Within r2SCAN+U ΔSCF estimate (by force constants at a structure that a learned potential relaxed and DFT didn't), B2 Ba2 Ca1 O6 [C2/m, no. 12] is found to have an estimated Eu²⁺ Stokes shift of 0.33 eV and an estimated Eu(II) PL linewidth at room temperature of 233 meV.

Within our DFT code (r2SCAN), ZnTe with 10% CdTe, doped with 10^17.05 cm⁻³ P, grown at 900 °C with anion share 0.4 and 10^0 bar of hydrogen, annealed at 400 °C (remark: in holes, at the solubility limit) is found to have a log₁₀ of the upper limit on doping in cm⁻³ of 20.09.

Within DFT-PBE, Heusler YCu2In [Fm-3m] is found to have a theoretical band gap E_g of 0.00 eV.

Within DFT-HSE06, As1 B4 P3 [I-42m, no. 121] is found to have a theoretical E_g^dir of 2.06 eV.

Within DFT-HSE06, P2 Pt1 S6 [C2, no. 5] is found to have a theoretical E_g^dir of 2.09 eV.

Within r2SCAN+rVV10, Bi1 Rh3 Sc2 [P4/mmm, no. 123] is found to have a magnetization M of 0.00 μ_B/atom.

Within DFT-r2SCAN, K1 S2 Zr2 [P-3m1, no. 164] is found to have a density of 4.15 g/cm³, an energy above the convex hull of competing phases of 234 meV/atom, an E_coh of 4.89 eV/atom and a density of states at the Fermi level of 0.75 per eV per atom.

Within DFT-HSE06, Ba2 Ga1 Te5 Y1 [Cmc21, no. 36] is found to have a theoretical band gap E_g of 1.09 eV. Experimentally, Ba2 Ga1 Te5 Y1 (Cmc21) has a band gap of 1.08 eV (powder, diffuse reflectance).

Within our DFT code (PBEsol), Si: the Si(001) surface with 2 C and 1 O added, structure cf1a41 is found to have an E − E_initial of -2.16 eV.

the (0001) Si1 Te1 Th1 surface [P-3m1, no. 164] was studied in r2SCAN+rVV10, where its electron work function equals 5.46 eV.

SiO2: α-quartz with 2 O and 2 H added, structure 2fdd81 was studied in our DFT code (PBEsol), where its E − E_initial equals 0.06 eV.

Within VASP (PBE, half hole), the H–Si(μ-O)Si–OH surface dimer is found to have an O 1s BE shift of 0.32 eV and a Si 2p CLS (left atom) of 1.14 eV.

Within VASP (PBEsol with hybrid band edges), CuInSe2 with Zn impurities at 10^17.2 cm⁻³, obtained under growth conditions of T = 600 °C, anion share 0.6 and Cu share 0.8 is found to have a log10 hole carrier concentration (cm-3) of 16.47, an acceptor binding energy of 0.0546 eV and a chemical-potential supersaturation of -0.703 eV.

the (10-10) Au5 Sn1 surface [P-62m, no. 189] was studied in DFT-r2SCAN, where its electron work function equals 4.76 eV.

In1 La1 Pd2 [Fm-3m, no. 225] was studied in DFT-PBE, where its volume equals 21.8 Å³ per atom. Experimentally, In1 La1 Pd2 (P63/mmc) has a volume of 21.84 Å³/atom (293 K, diffraction).

Pd2 Rb1 S2 [I4/mmm, no. 139] was studied in DFT-r2SCAN, where its theoretical band gap E_g equals 0.00 eV.

the (2-1-12) Ga1 Hg1 I1 O6 surface [P312, no. 149] was studied in band alignment in G0W0 (on r2SCAN's bands), where its ionisation energy of the most stable surface (G₀W₀) equals 8.28 eV and its electron affinity from one-shot GW equals 5.99 eV.

Within DFT-r2SCAN, BeCo2O4 [Pnma] is found to have a compression modulus of 255 GPa.

Within our DFT code (r2SCAN, Freysoldt), three-coordinated fluorine in 2-nm-thick HfO2 on top of 1.6-nm-thick SiO2 with a dipole potential step of −0.2 V is found to have a binding energy of 0.000 eV, a log₁₀ of the V_th drift in mV of -0.616, a log₁₀ J_G (A cm⁻²) of -3.78 and a log₁₀ RTN (µV) of 1.85.

CsAu [Fm-3m] was studied in DFT-r2SCAN, where its E_f equals -0.30 eV/atom.

gallium-doped Si–25% Ge alloy grown at 600 °C with a dopant concentration of 10^19.5 cm⁻³ was studied in HSE (25% exact exchange in Si, 33% in Ge) defect energies with mass action, where its log10 hole carrier concentration (cm-3) equals 19.50 and its chemical-potential supersaturation equals 0.121 eV.

Within DFT-r2SCAN, Br1 Ca1 Ge1 Y1 [P3m1, no. 156] is found to have a density of 3.97 g/cm³, an energy above the convex hull of competing phases of 263 meV/atom and an E_coh of 4.04 eV/atom.

Within DFT-r2SCAN, N5 Y1 Zr3 [Cm, no. 8] is found to have a magnetization M of 0.00 μ_B/atom.

Within RPBE adsorption energies and vibrations in a desorption rate by detailed balance, Pt3Sn/Ru(0001) at 150 °C is found to have a thermal desorption temperature of 146 K.

LaNi4Pb [F-43m] was studied in r2SCAN+rVV10, where its magnetization M equals 0.15 μ_B/atom.

Within DFT-HSE06, As2 Cl9 Cs3 [P-3m1, no. 164] is found to have a theoretical E_g^dir of 3.21 eV.

Cd1 Cs1 Li1 S2 [I-4m2, no. 119] was studied in r2SCAN+rVV10, where its density equals 4.17 g/cm³, its energy above the convex hull of competing phases equals -39 meV/atom and its E_coh equals 3.26 eV/atom.

Within DFT-r2SCAN, the (0001) surface of Ni3GaSb [P-6m2] (no spin) is found to have a surface energy γ of 1.57 J/m^2.

Within r2SCAN+rVV10, the (0 0 1) Ac3 Ni4 Si4 surface [I4/mmm, no. 139] (no spin) is found to have an electron work function of 2.84 eV.

Within DFT-r2SCAN, Cr1 O5 V1 [C2, no. 5] is found to have an E_f of -2.15 eV/atom.

Bi1 Cu1 Se2 [P63mc, no. 186] was studied in r2SCAN+rVV10, where its volume equals 24.1 Å³ per atom.

Within r2SCAN+rVV10, C1 Cl12 Hf6 [R-3, no. 148] is found to have an E_f of -1.90 eV/atom.